Simulation summary

GGA-PBEsol predicts that monoclinic Cu2CdPbS2Se2 (C2, no. 5) (+3.6% [010]/[100] shear strain) (remark: without LO-TO splitting) has a highest zone-center phonon of 288 cm⁻¹.
PET-OMat-S (machine-learned potential) predicts that D019 Ni3In (under uniaxial strain of -2.4% in the [1-100] direction, other dimensions fixed) (remark: without LO-TO splitting) has a highest zone-center phonon of 273 cm⁻¹.
GAM gives LaIrNi (P-6m2) (remark: without LO-TO splitting) a highest zone-center phonon of 232 cm⁻¹.
r²SCAN gives tetragonal Fe2AlSi (P4/mmm, no. 123) (remark: without LO-TO splitting) a highest zone-center phonon of 383 cm⁻¹.
PET-OMAD-S (machine-learned potential) gives GaAl2PSb2 (P3m1) (remark: without LO-TO splitting) a highest zone-center phonon of 405 cm⁻¹.
GGA-PBEsol predicts that monoclinic BaLi2HfSe3S (Cm, no. 8) (remark: without LO-TO splitting) has a highest zone-center phonon of 355 cm⁻¹.
PET-OMat-S (machine-learned potential) gives DyWO4 (Cmmm) (remark: without LO-TO splitting) a highest zone-center phonon of 781 cm⁻¹.
AM05 gives tetragonal Mg3Sc2Ru (P4/mmm, no. 123) (remark: without LO-TO splitting) a highest zone-center phonon of 295 cm⁻¹.
PET-OMAD-S (machine-learned potential) predicts that tetragonal Cr4Ru (I4/m, no. 87) ((001) in-plane biaxial strain of -1%) (remark: without LO-TO splitting) has a highest zone-center phonon of 307 cm⁻¹.
Stillinger-Weber (force field) predicts that Zn5STe4 (R3m) (+2.25% shear strain between [11-20] and [0001]) (remark: without LO-TO splitting) has a highest zone-center phonon of 400 cm⁻¹.
HSE predicts that Ta4Cr (I4/m) (remark: without LO-TO splitting) has a highest zone-center phonon of 254 cm⁻¹.
r²SCAN+D3(BJ) gives rhombohedral Sc2Sb2S3Te3 (R-3m, no. 166) (remark: without LO-TO splitting) a highest zone-center phonon of 289 cm⁻¹.
PET-MAD-S 1.6 (machine-learned potential) predicts that trigonal GaB2NSb2 (P3m1, no. 156) (remark: without LO-TO splitting) has a highest zone-center phonon of 899 cm⁻¹.
PET-MAD-S 1.6 (machine-learned potential) gives cubic Ra2LaAsO6 (Fm-3m, no. 225) (remark: without LO-TO splitting) a highest zone-center phonon of 644 cm⁻¹.
r²SCAN predicts that rhombohedral thallium(I) hexafluoroarsenate (R-3, no. 148) ((11-20) in-plane biaxial strain of +3%) (remark: without LO-TO splitting) has a highest zone-center phonon of 669 cm⁻¹.
GGA-PBEsol predicts that NiB (Pnma) (remark: without LO-TO splitting) has a highest zone-center phonon of 785 cm⁻¹.
r²SCAN gives monoclinic Sc6InBi2S3 (C2/m, no. 12) (remark: without LO-TO splitting) a highest zone-center phonon of 345 cm⁻¹.
N12 predicts that tetragonal ZnAc2O4 (I4/mmm, no. 139) (remark: without LO-TO splitting) has a highest zone-center phonon of 616 cm⁻¹.
r²SCAN predicts that monoclinic SrZrAs2O8 (C2/m, no. 12) (external pressure of 12 GPa) (remark: without LO-TO splitting) has a highest zone-center phonon of 963 cm⁻¹.
PET-OMat-S (machine-learned potential) predicts that MgScCu2 (P63/mmc) (remark: without LO-TO splitting) has a highest zone-center phonon of 295 cm⁻¹.
LDA gives trigonal bismuth selenide chloride (P3m1, no. 156) (remark: without LO-TO splitting) a highest zone-center phonon of 193 cm⁻¹.
GGA-PBEsol predicts that orthorhombic La2CuSi (Pmm2, no. 25) (remark: without LO-TO splitting) has a highest zone-center phonon of 238 cm⁻¹.
r²SCAN+D3(BJ) gives ScSeF (C2/m) (+2.25% biaxial strain in the (001) plane) (remark: without LO-TO splitting) a highest zone-center phonon of 378 cm⁻¹.
GGA-PBEsol gives TiBiTe2 (P-6m2) (remark: without LO-TO splitting) a highest zone-center phonon of 312 cm⁻¹.
PET-OMat-S (machine-learned potential) predicts that LaNiBi (P63/mmc) (on the lattice of LaNiSb) (remark: without LO-TO splitting) has a highest zone-center phonon of 215 cm⁻¹.
GGA-PBEsol gives rhombohedral Cd2Mg2S3Te (R3m, no. 160) (remark: without LO-TO splitting) a highest zone-center phonon of 358 cm⁻¹.
PET-MAD-S 1.6 (machine-learned potential) predicts that monoclinic InB3As2SbP (Pm, no. 6) (remark: without LO-TO splitting) has a highest zone-center phonon of 759 cm⁻¹.
SevenNet-0 (machine-learned potential) gives trigonal NaAgPtCl6 (P312, no. 149) (remark: without LO-TO splitting) a highest zone-center phonon of 331 cm⁻¹.
GFN1-xTB (tight binding) gives skippenite (Bi2Se2Te) (R-3m) (+1.5% biaxial strain in the (0001) plane) (remark: without LO-TO splitting) a highest zone-center phonon of 202 cm⁻¹. Experimentally, unstrained Bi2Se2Te (rhombohedral tetradymite-type, R-3m) has a highest zone-centre phonon of 159 cm⁻¹ (300 K, polarised micro-Raman).
GGA-PBEsol predicts that monoclinic CsNaNb2O6 (Pm, no. 6) (remark: doubtful: it relaxed to a cell whose proportions differ from the given one's by over 8%; without LO-TO splitting) has a highest zone-center phonon of 846 cm⁻¹.
r²SCAN predicts that trigonal germanium disulphide (P3121, no. 152) ((0001) in-plane biaxial strain of +1.5%) (remark: without LO-TO splitting) has a highest zone-center phonon of 405 cm⁻¹.
SevenNet-0 (machine-learned potential) predicts that tetragonal Pd3Au (I4/mmm, no. 139) (external pressure of 8 GPa) (remark: without LO-TO splitting) has a highest zone-center phonon of 183 cm⁻¹.